First-principles data

Task: estimate the DFT-LDA result for zincblende lead(II) selenide.
Answer: V/N 37.0 Å³ per atom
Experimentally, PbSe (Fm-3m) has a volume of 28.45 Å³/atom (120 K, diffraction).

Task: estimate the HSE06@PBE result for an atomically thin sheet of ordered WS0.5Se1.5 (uniaxial strain of +1.6% in the sheet plane, transverse to the shortest primitive vector, no Poisson relaxation).
Answer: computed direct gap E_g,dir 1.943 eV

Q: What does GGA-PBEsol give for YInAl2N4 (yttrium indium aluminum nitride) in P2/m?
A: The electron band mass is 0.31 m_e.

Q: What does vdW-DF2 give for cubic CsPbCl3 in Pm-3m?
A: The V/N is 39.2 Å³ per atom.
In the lab, it shows a volume of 35.22 Å³/atom (diffraction).

Task: estimate the GGA-PBE result for Co4GeSi3 in P21 (at 10 GPa).
Answer: V/N 10.8 Å³ per atom

Task: estimate the r2SCAN+rVV10 result for B2 RuTa in Pm-3m.
Answer: V/N 15.7 Å³ per atom
Experiment gives it a volume of 16.19 Å³/atom (diffraction).

Task: estimate the Tersoff (force field) result for Ge2Si3 in C2/m (+1.2% biaxial strain in the (001) plane).
Answer: energy difference ΔE with respect to the unstrained lattice 2.917 meV atom⁻¹ and ⟨σ_∥⟩ (tension positive) 1.837 GPa

Task: estimate the GGA-PBE result for CsLiZnF4 (cesium lithium zinc fluoride) in P4/mmm.
Answer: direction-averaged hole mass m_h (harmonic mean) 1.808 m_e

Q: What does GGA-PBE give for an atomically thin sheet of NbW2S6 (niobium tungsten sulfide) (uniaxial strain ε_xx = -1.2%, x ∥ shortest lattice vector)?
A: The DOS near E_F (about ±0.2 eV) is 0.353 states/eV per atom, the energy difference ΔE with respect to the unstrained lattice is 1.878 meV atom⁻¹ and the uniaxial stress (tension positive) is -1.590 N/m.

Task: estimate the GGA-PBEsol result for HfSnO2 in P321 (on the lattice of HfTiO2).
Answer: DOS near E_F (about ±0.4 eV) 0.349 states/eV per atom

Q: What does GGA-PBEsol give for stishovite (silicon dioxide) (uniaxial [110] strain of -3.6%, laterally clamped) (remark: without LO-TO splitting)?
A: The maximum zone-center phonon frequency (no LO-TO splitting) is 990 cm⁻¹.
Experimentally, unstrained SiO2 (P42/mnm) has a highest zone-centre phonon of 966.2 cm⁻¹ (Raman).

Q: What does GGA-PBE give for zincblende magnesium selenide in F-43m?
A: The formation energy is -1.29 eV/atom.
Measurements on MgSe (Fm-3m) find a formation enthalpy of -293 kJ/mol (powder, tabulated experimental enthalpy).

Q: What does SevenNet-0 (machine-learned potential) give for CoCu3Al5 intermetallic in P2/m (4 GPa)?
A: The V/N is 14.9 Å³ per atom.

Q: What does rigid-ion Morse (force field) give for monoclinic zirconium oxide in P21/c (under biaxial strain of +0.8% in the (100) plane)?
A: The energy difference ΔE with respect to the unstrained lattice is 2.291 meV atom⁻¹ and the ⟨σ_∥⟩ (tension positive) is 3.797 GPa.

Q: What does MACE-MPA-0 (machine-learned potential) give for ordered PbS0.4Se0.2Te0.4 in R3m?
A: The single-crystal elastic constant C11 is 37.57 GPa, the single-crystal elastic constant C12 is 39.33 GPa, the single-crystal elastic constant C13 is 6.35 GPa, the single-crystal elastic constant C33 is 15.62 GPa and the single-crystal elastic constant C44 is 7.66 GPa.

Task: estimate the PET-OMAD-S+D3(BJ) (machine-learned potential) result for YSeH in P-6m2 (uniaxial strain ε = +2.4% along [11-20]) (remark: without LO-TO splitting).
Answer: maximum zone-center phonon frequency (no LO-TO splitting) 1149 cm⁻¹

Q: What does r2SCAN+D3(BJ)-ATM give for Cs4BiTaCl12 (cesium bismuth tantalum chloride) in R-3m (under biaxial strain of +1% in the (0001) plane)?
A: The V/N is 32.5 Å³ per atom.

Q: What does GGA-PBE give for ordered CdS0.5Te0.5 in P3m1 (remark: without LO-TO splitting)?
A: The maximum zone-center phonon frequency (no LO-TO splitting) is 242 cm⁻¹.

Task: estimate the GGA-PBE result for PbVNAs in P3m1.
Answer: DOS near E_F (about ±0.2 eV) 0.508 states/eV per atom, average electron speed at the Fermi level 5.632 10⁵ m/s, spin polarization near E_F 14.10 % and maximum atom-resolved spin moment 1.135 Bohr magnetons

Task: estimate the DFT-LDA result for GeBi4Te7 in P-3m1.
Answer: V/N 31.5 Å³ per atom

Task: estimate the GGA-PBEsol result for TiTaNbCo9 intermetallic in P4mm.
Answer: V/N 11.3 Å³ per atom

Task: estimate the GGA-PBE result for Ba2ZrPbO6 (barium zirconium lead oxide) in P4/mmm (remark: doubtful: it includes the strain energy of another functional's geometry).
Answer: formation energy -2.47 eV/atom

Task: estimate the GGA-PBEsol result for wurtzite AlSb in P63mc.
Answer: a-axis length 4.349 Å, c lattice constant 7.159 Å, density 4.212 g/cm3, mean nearest-neighbor separation 2.668 Å and minimum Al–neighbor distance d_min 2.668 Å
As measured, AlSb (F-43m) has a density of 4218 kg/m³ (298 K).

Q: What does PET-OMAD-S+D3(BJ) (machine-learned potential) give for Al2TeSe in R3m?
A: The single-crystal elastic constant C11 is 75.47 GPa, the single-crystal elastic constant C12 is 28.70 GPa, the single-crystal elastic constant C13 is 17.63 GPa, the single-crystal elastic constant C33 is 52.35 GPa and the single-crystal elastic constant C44 is 0.78 GPa.